Compound, Symmetry, System, Theory, Remark, Result, expt.
Cu2S4SnTl2, Ibam, -, r²SCANh, -, average volume per atom 23.0 Å^3/atom, "volume = 22.58 Å³/atom (175 K, diffraction)"
manganese(II) bromide, P-3m1, -, DFT-r2SCAN, -, c 6.512 Å, c = 6.27 Å
sodium nitrite, Imm2, -, revTPSS, without LO-TO splitting, ω_max(Γ) 1320 cm⁻¹, "highest zone-centre phonon = 1320 cm⁻¹ (ferroelectric, 298 K, A1 internal mode nu1, only TO modes listed)"
jacobsite (manganese ferrite), -, -, r²SCAN+rVV10, -, C33 228 GPa; C44 80.6 GPa; C66 80.6 GPa, -
lutetium nickel borocarbide, I4/mmm, -, MS2, -, magnetic moment per atom 0.00 Bohr magnetons per atom, -
thorium disilicide, P6/mmm, -, LAK, -, heat of formation -0.57 eV/atom, "formation enthalpy = -174.1 kJ/mol (hexagonal, 298 K)"
Y3Ga5O12, Ia-3d, -, HSEsol, -, compression modulus 186 GPa, "bulk modulus = 175 GPa (garnet, single crystal, from measured elastic constants, Brillouin scattering)"
zincochromite (zinc chromite), -, -, vdW-DF3-opt2, -, spin magnetic moment of Cr 2.32 Bohr magnetons, -
tellurantimony (antimony telluride), -, -, rVV10, -, heat of formation -0.11 eV/atom, "formation enthalpy = -56.5 kJ/mol (rhombohedral, 298 K)"
rhombohedral bismuth telluride, R-3m, -, RPBE, it relaxed far from the starting structure; from a calculation that gave no moduli, C11 39.6 GPa; C12 9.0 GPa; C13 0.4 GPa; C33 1.4 GPa; C44 0.0 GPa; C66 15.3 GPa, "C11 = 68.47 GPa (single crystal, 300 K, sound velocity), C12 = 21.8 GPa (280 K, ultrasound), C13 = 27.04 GPa (single crystal, 300 K), C33 = 47.68 GPa (single crystal, 300 K, sound velocity), C44 = 25 GPa (Brillouin scattering near the c axis), C66 = 23.35 GPa (single crystal, 300 K, sound velocity)"
B1 yttrium monosulfide, -, -, r²SCANh, -, compression modulus 102 GPa, bulk modulus = 93 GPa
orthorhombic strontium hafnate, Pnma, -, BLYP, -, heat of formation -3.49 eV/atom, "formation enthalpy = -1784 kJ/mol (298 K, Kubaschewski's thermochemical tables)"
GdS3Sc, Pnma, -, RPBE, -, average volume per atom 22.4 Å^3/atom, volume = 21.24 Å³/atom (diffraction)
K3Ta2AsSe11, Cc, -, r²SCAN+rVV10, -, cohesive energy 3.92 eV/atom, -
Pb7Bi4Se13, C2/m, on the r2SCAN+rVV10 structure, DD-RSH-CAM, -, calculated minimum direct energy gap 0.85 eV, "optical gap = 0.23 eV (at an unstated temperature, by diffuse reflectance)"
K2Mo3O10, C2/c, -, r²SCAN+rVV10, -, heat of formation -2.22 eV/atom, -
C2CoLu, Amm2, -, r²SCAN+rVV10, -, longitudinal sound velocity 5.97 km s⁻¹; transverse sound velocity v_t 3.41 km s⁻¹; Debye temp. 499 K, "Debye temperature = 444 K (orthorhombic CeNiC2-type, calorimetric, low temperature specific heat)"
zinc phosphorus trisulfide, C2/m, -, DFT-r2SCAN, -, heat of formation -0.52 eV/atom, -
palmierite-type strontium phosphate, -, -, BLYP, -, heat of formation -2.93 eV/atom, "formation enthalpy = -987.3 kcal/mol, or -3.293 eV/atom (298 K)"
CaCl2-type calcium bromide, -, -, BEEF-vdW, -, average volume per atom 34.9 Å^3/atom, volume = 32.74 Å³/atom (diffraction)
NiPr, Cmcm, -, rVV10, -, average volume per atom 22.9 Å^3/atom, volume = 22.06 Å³/atom (diffraction)
rock salt rubidium iodide, -, -, HSE06+D3, -, Debye temp. 115 K, Debye temperature = 102 K (from elastic constants)
Cr2SiO4, Fddd, -, revPBE+D3, D3 may have made this false; in its own antiferromagnetic order, magnetic moment per atom 0.00 Bohr magnetons per atom, -
bowieite (rhodium(III) sulfide), -, -, vdW-DF2, -, heat of formation -0.49 eV/atom, formation enthalpy = -262.47 kJ/mol (298 K)
Na2MoO4, Fd-3m, -, B3LYP, -, high-frequency dielectric constant 2.70, -
STGS, P321, -, B3LYP, -, heat of formation -2.92 eV/atom, -
CeIn5Rh, P4/mmm, -, AM05, -, magnetic moment per atom 0.10 Bohr magnetons per atom, -
PbF2, Fm-3m, -, r²SCANh, -, high-frequency dielectric constant 3.07, "electronic permittivity = 2.9 (fluorite, approximate value)"
SmCrO3, Pnma, -, r²SCAN+D4, 4f moments left out, spin magnetic moment of Cr 2.33 Bohr magnetons, -
otavite (cadmium carbonate), -, -, BEEF-vdW, -, average volume per atom 12.2 Å^3/atom, volume = 11.39 Å³/atom (diffraction)
tetragonal silver indium selenide, -, -, DFT-HSE06, -, length of lattice vector a 6.168 Å; c 11.895 Å, "a = 6.095, c = 11.69 Å (chalcopyrite, 298 K)"
CrNaO6Si2 pyroxene, -, -, optB88-vdW, -, length of lattice vector a 9.648 Å; length of lattice vector b 8.727 Å; c 5.293 Å; lattice angle β 107.35 °, "a = 9.567, b = 8.695, c = 5.263 Å (10 K, neutron powder diffraction, on the paper's own axes)"